DFT results

According to optB88-vdW, perovskite Ti3AlC (-2.25% equibiaxial strain in (001), other strain components zero) has a calculated band gap of 0.0 eV.

According to HSE06@PBE, AlSb (F-43m) has a calculated band gap of 1.7 eV. As measured, it has a band gap of 1.6 eV.